Calculated properties

DFT-PBEsol run on PbSiSnGe (Pm), superlattice with 2/2 periodicity finished: mean interatomic distance between germanium and its 4 nearest neighbouring atoms = 2.587 Å, mean interatomic distance between tin and its 4 nearest neighbouring atoms = 2.751 Å
PET-OMat-S (machine-learned potential) run on Nb2GaC MAX phase (P6_3/mmc) finished: formation energy from the elements = -0.6 eV/atom
DFT-PBEsol run on ScAlB2N4 (P3m1), superlattice with 2/2 periodicity finished: harmonic mean of the directional hole effective masses = 0.971 mₑ
MS2 run on MoTe2, sheet, two layers, turned 180°, Te over a hollow finished: E_vac − E_CBM = 3.9 eV
DFT-PBEsol run on PdPtGeSi (Pm), superlattice with 1/1 periodicity (remark: doubtful: it includes the strain energy of another functional's geometry) finished: formation energy from the elements = -0.6 eV/atom
DFT-PBEsol run on AgAu (P4/nmm), superlattice with 2/2 periodicity finished: average DOS within approximately ±0.4 eV of the Fermi level = 0.252 states/eV per atom, direction-averaged Drude plasma frequency = 8.655 eV, bare in-plane plasma frequency ωp,ab = 8.843 eV, Drude plasma energy ħω_p along the c axis = 8.267 eV, ρ × λ (directional average) = 8.691 10⁻¹⁶ Ω m², in-plane ρ0 × λ (⊥ c) = 8.281 10⁻¹⁶ Ω m² [experiment: Au0.5Ag0.5 (alloy, Fm-3m): plasma energy = 9.02 eV (film, Drude term of a Drude plus two-critical-point model)]
DFT-PBE run on WSSe, sheet, bilayer, parallel stacking, S above a hollow site (remark: doubtful) finished: IP = 4.2 eV
EAM (force field) run on PtAg4 (R-3m) finished: elastic constant C44 = 29.90 GPa, ω_max(Γ) of the simulation cell = 169.4 cm^-1, Hill-averaged Poisson ratio = 0.358, polycrystalline longitudinal elastic wave velocity vl = 3.682 km s⁻¹, transverse sound velocity vt of the polycrystalline aggregate = 1.733 km s⁻¹, Debye temperature ΘD from the average sound velocity = 229.1 K
PET-OMAD-S (machine-learned potential) run on CsRbSn2Br6 (P4/mmm), 1 + 1 superlattice finished: atomic volume = 38 A^3/atom
DFT-PBE run on TiCoPtCu (Pmmm) (remark: doubtful: it includes the strain energy of another functional's geometry) finished: formation energy from the elements = -0.4 eV/atom
optB86b-vdW run on WMoSe2S2 (P3m1), 4 + 4 superlattice (remark: doubtful: it includes the strain energy of another functional's geometry) finished: formation energy from the elements = -0.8 eV/atom
DFT-PBEsol run on BiFeO3 (R3c) (remark: not the ground state) finished: magnetic moment = 0.6 μ_B/atom [experiment: BiFeO3 (perovskite): saturation moment per atom = 0.01 μB (in a saturating field, 5 K, weak ferromagnetism of canted antiferromagnet, epitaxial film, SQUID magnetometry)]
r²SCAN+rVV10 run on CdF2, sheet, 2L, θ = 180°, F atop F finished: IP = 9.2 eV
DFT-PBE run on Na2TaNbO6 (R3) finished: atomic volume = 12 A^3/atom
MACE-MPA-0+D3(BJ) (machine-learned potential) run on BiSbTe3, sheet, two monolayers stacked with a 180° twist, tellurium above bismuth finished: binding energy per unit area between the two layers = 0.479 J/m²
PET-OMat-S (machine-learned potential) run on Pd2SiGe (P2_1/c), superlattice with 2/2 periodicity finished: formation energy from the elements = -0.5 eV/atom
DFT-PBEsol run on AuCuPd (P2/m), superlattice with 1/1 periodicity finished: formation energy from the elements = -0.1 eV/atom
AM05 run on Pt3PdSi2Ge2 (P1), superlattice with 2/2 periodicity (remark: doubtful: it includes the strain energy of another functional's geometry) finished: formation energy from the elements = -0.6 eV/atom
vdW-DF run on MoSe2, sheet, two monolayers in the same orientation, selenium above molybdenum finished: calculated smallest direct gap = 1.484 eV
DFT-PBEsol run on Th2Sn3Bi3 (R-3m), 2 + 2 superlattice finished: atomic volume = 28 A^3/atom
DFT-PBEsol run on bcc V finished: average DOS within approximately ±0.4 eV of the Fermi level = 1.565 states/eV per atom
PET-OMat-S+D3(BJ) (machine-learned potential) run on Cs2V2I3Br3 (P-6m2), superlattice with 1/1 periodicity finished: formation energy from the elements = -1.3 eV/atom
DFT-PBE run on PtNiZn2 (Pmmm) finished: atomic volume = 13 A^3/atom
DFT-r2SCAN run on Yb2RbTlS2Se2 (R3m), 1 + 1 superlattice finished: calculated band gap Eg = 0.0 eV
PBE+U run on V2TaNbO8 (P-4m2), 1 + 1 superlattice finished: maximum spin magnetic moment on a single atom = 1.855 μ_B
DFT-r2SCAN run on NbTaSi4 (F222) finished: average DOS within approximately ±0.4 eV of the Fermi level = 0.271 states/eV per atom
MACE-MPA-0 (machine-learned potential) run on Ag2CuAuPd2Sn2 (Pm), superlattice with 1/1 periodicity (remark: doubtful: it relaxed to a cell whose proportions differ from the given one's by over 8%) finished: Debye temperature ΘD from the average sound velocity = 175.3 K
DFT (LDA) run on MoSSe, sheet, two monolayers in the same orientation, sulfur above selenium (remark: doubtful) finished: E_vac − E_CBM = 3.9 eV
DFT-r2SCAN run on CdI2, sheet, 2L, θ = 180°, I atop I finished: E_vac − E_CBM = 3.8 eV
DFT-PBEsol run on Mg3P2 (Pn-3m) finished: calculated band gap Eg = 1.0 eV [experiment: Mg3P2 (Ia-3): band gap = 1.6 eV (approximate value)]
PBE+D3(BJ) run on InSe, sheet finished: IP = 6.0 eV
rev-vdW-DF2 run on Sn2Ge2SSe3 (Pm), 2 + 2 superlattice finished: mean interatomic distance between germanium and its 3 nearest neighbouring atoms = 2.592 Å, mean interatomic distance between tin and its 3 nearest neighbouring atoms = 2.758 Å